r²SCAN predicts that Ca2CrN3 (100) (P-1, #2) (9.4 Å film) has an E_vac − E_VBM of 2.6 eV.

GGA-PBEsol gives Ca2Mg3InZn8 (P-4m2) a mixing enthalpy with respect to I4/mmm CaMg2Zn4 and I4/mmm CaIn2Zn4 of -27.12 meV/atom.

HSEsol gives C2CaN2S2 (C2/c, #15) a mean atomic volume of 17 Å³/atom. Experiment gives it a volume of 17.37 Å³/atom (diffraction).

HSE predicts that Al5Ru (I4/mcm, #140) has a B0 of 113 GPa.

HSE gives Al_{Hg} (site 3 of 3) in ordered Cd0.625Hg0.375Te (Cm, #8) (1 in 9) a theoretical energy of the lowest unoccupied state relative to the highest occupied state of 0.000 eV.

GGA-PBEsol predicts that Se substituting for P (site 2 of 4) in a sheet of SiP2 (1 in 32) has a theoretical maximum bandgap in the neighbourhood of the Fermi energy of 1.096 eV and a theoretical energy of the lowest unoccupied state relative to the highest occupied state of 0.000 eV.

GGA-PBEsol predicts that NiSO (P4/nmm) has a mean atomic volume of 12 Å³/atom.

optPBE-vdW gives neutral v_{Ir} in BiIrO4 (P-1, #2) (36-atom cell) a density of electronic states g(E) within roughly 0.4 eV on either side of the Fermi level of 0.508 states/eV per atom.

r²SCAN predicts that As_{S} (site 1 of 3) in Pt4S3Se7Ti (P3m1, #156) (1 in 9) has a density of electronic states g(E) within roughly 0.4 eV on either side of the Fermi level of 0.200 states/eV per atom.

r²SCAN predicts that Mn_{Re} in a sheet of F2ORe (1 in 8) has a unit cell dimension a of 3.700 Å, a lattice constant b of 5.466 Å, a distance between the outermost atomic planes of 4.615 Å, a mean dopant-site bond length (CN = 4) of 1.845 Å and an areal strain based on area per atom of -0.501 %.

GGA-PBEsol predicts that neutral v_{Ni} (9-fold site) in Ga2Ni4SrY2 (C2/m, #12) (27-atom cell) has a density of electronic states g(E) within roughly 0.4 eV on either side of the Fermi level of 0.677 states/eV per atom.

r2SCAN+D4 predicts that neutral Te_{Zn} (site 2 of 2) in ordered Hg0.5Zn0.5Te (C222, #21) (24-atom cell, from the pure elements) (remark: doubtful: it includes the strain energy of another functional's geometry) has an E_form of 2.5 eV.